Computed values

[HSE] TiV6Mn2 (C2/m): density of states within about 0.2 eV of the Fermi level = 0.642 states/eV per atom
[GGA-PBEsol] delta-SrSiO₃, K-on-Sr substitution (site 3 of 3), site fraction 1/6: net spin moment of the cell = 1 μB, largest spin moment on one atom = 0.171 μB
[optB88-vdW] rhombohedral Al₄RhYGe₂(112̄0) (No. 166), film 6.1 angstroms in thickness: density of states within about 0.2 eV of the Fermi level = 0.430 states/eV per atom
[r²SCAN] rhombohedral Al₆C₃N₂ (No. 166), S-on-C substitution (6-fold site), site fraction 1/12 (remark: doubtful): net spin moment of the cell = 0.444 μB, largest spin moment on one atom = 0.018 μB
[r²SCAN+D3(BJ)-ATM] monoclinic ordered Ga₀.₄Al₀.₆As (No. 5), neutral Al monovacancy (site 1 of 2), calculated in a cell of 40 atoms: calculated widest gap near the Fermi level = 1.281 eV, calculated gap between filled and empty levels = 0.073 eV
[r²SCAN] monoclinic GaCd₂CuS₄ (No. 8), Zn-on-Ga substitution, site fraction 1/4: lattice constant a = 14.81 Å, lattice constant b = 3.865 Å, lattice constant c = 6.994 Å, mean distance from the doped site to its 4 nearest neighbours = 2.385 Å, change in volume per atom = 1.187 %
[r²SCAN+D3(BJ)] monoclinic BiSb₅Se₆Te₃ (No. 8), nanosheet, 1L nanosheet: calculated smallest direct gap = 1.168 eV
[r²SCAN] rhombohedral CaC₆ (No. 166), Zr-on-Ca substitution, site fraction 1/8: lattice constant a = 4.327 Å, lattice constant c = 13.23 Å, mean distance from the doped site to its 12 nearest neighbours = 2.552 Å, change in volume per atom = -1.298 %
[HISS] NiNb2S6 (C2/m), sheet, 2 layers (remark: doubtful): calculated band gap = 0.29 eV
[rMS-RPBEl] tetragonal Fe₈Si(101) (No. 139), film 9.3 angstroms in thickness (remark: doubtful: it includes the strain energy of another functional's geometry): surface energy = 1.71 J/m²
[rev-vdW-DF2] tetragonal Zn₄PdPt₂ (No. 139): density of states within about 0.4 eV of the Fermi level = 0.288 states/eV per atom
[HSE] orthorhombic Al₃BP₃As (No. 25), Se-on-As substitution, site fraction 1/4 (remark: doubtful: it includes the strain energy of another functional's geometry): substitution energy = 0.30 eV
[PBEsol+D3(BJ)] monoclinic AlGa₂In₃P₆ (No. 6), neutral P monovacancy (site 1 of 6), calculated in a cell of 24 atoms (remark: doubtful: the moment doesn't fit the electron count, so bands are partly filled on this k-mesh): net spin moment of the cell = 0.555 μB, largest spin moment on one atom = 0.050 μB
[HSE] MgCoGe (P4/nmm), (100) surface, 13.4 Å film (remark: doubtful: it includes the strain energy of another functional's geometry): surface energy = 1.64 J/m²
[vdW-DF3-opt2] monoclinic In₄Cu₂Sr₃(110) (No. 12), film 17.2 angstroms in thickness (remark: doubtful: the cells may differ in a second way, such as a distortion that only some of them made, so their differences needn't come from the stated change): work function = 3.40 eV
[HSE] orthorhombic BiF₃ (No. 62): volume = 14.6 Å³ per atom; vs experimental value: BiF3 (Fm-3m): volume = 12.10 Å³/atom (295 K, diffraction)
[HISS] Li4BaAs2 (R-3m): calculated smallest direct gap = 2.075 eV, hole mass (harmonic mean over directions) = 0.409 m_e
[LDA] MoCr3Rh4 (I4/mmm), (100) surface, 5.6 Å film (remark: not the ground state; doubtful): density of states within about 0.2 eV of the Fermi level = 1.320 states/eV per atom, spin polarisation near the Fermi level = 5.01 %, largest spin moment on one atom = 2.621 μB
[HSE] Fe4Si3Ge (Im-3m) (remark: doubtful: it includes the strain energy of another functional's geometry): formation energy = 0.20 eV per atom
[GGA-PBEsol] CoNi2Zn (R-3m): lattice constant a = 2.503 Å, lattice constant c = 24.20 Å, density = 9.173 g/cm³, mean distance to the nearest neighbour = 2.456 Å, shortest distance between two atoms = 2.440 Å
[LDA] tetragonal YMg₅(101) (No. 123), film 16.7 angstroms in thickness: surface energy = 0.98 J/m²
[PET-OMat-S+D3(BJ) (machine-learned potential)] monoclinic Sn₅GeSe₁₂ (No. 5): volume = 33.1 Å³ per atom
[r²SCAN] tetragonal RuZr₂Ge₂(100) (No. 127), film 16.1 angstroms in thickness: density of states within about 0.2 eV of the Fermi level = 0.529 states/eV per atom
[r²SCAN] tetragonal Ga₄Pt₃RuY₂ (No. 115): density of states within about 0.4 eV of the Fermi level = 0.474 states/eV per atom
[r²SCAN] monoclinic Ga₂Sc₅N₇(001) (No. 12), film 13.7 angstroms in thickness: calculated band gap = 1.47 eV
[r²SCAN+D3(BJ)] NpSeO5 (P21/m), sheet, 2 layers: largest spin moment on one atom = 0.769 μB
[HISS] tetragonal Sn₃Pd₄SrBa₂ (No. 115), neutral Pd monovacancy (site 3 of 3), calculated in a cell of 30 atoms: density of states within about 0.4 eV of the Fermi level = 0.514 states/eV per atom
[SCAN] PtS (P42/mmc), Bi substituting for Pt, 1 in 16 (remark: doubtful: it includes the strain energy of another functional's geometry): substitution energy = 2.16 eV
[GGA-PBEsol] Co2CuAl2 (R-3m), Ga substituting for Co, 1 in 14: density of states within about 0.4 eV of the Fermi level = 0.942 states/eV per atom, spin polarisation near the Fermi level = -30.81 %, largest spin moment on one atom = 0.985 μB
[HSE06+D3(BJ)] rhombohedral Ga₂RaBr₆ (No. 146), nanosheet, 1L nanosheet: ionization energy = 7.37 eV
[LDA] hexagonal Ni₃Mo₄ (No. 191), Cu-on-Ni substitution, Cu doping level: 8.33%: density of states within about 0.4 eV of the Fermi level = 1.074 states/eV per atom
[BEEF-vdW] rhombohedral AgMg₃Au₂Pt₂ (No. 166) (remark: doubtful): density of states within about 0.4 eV of the Fermi level = 0.401 states/eV per atom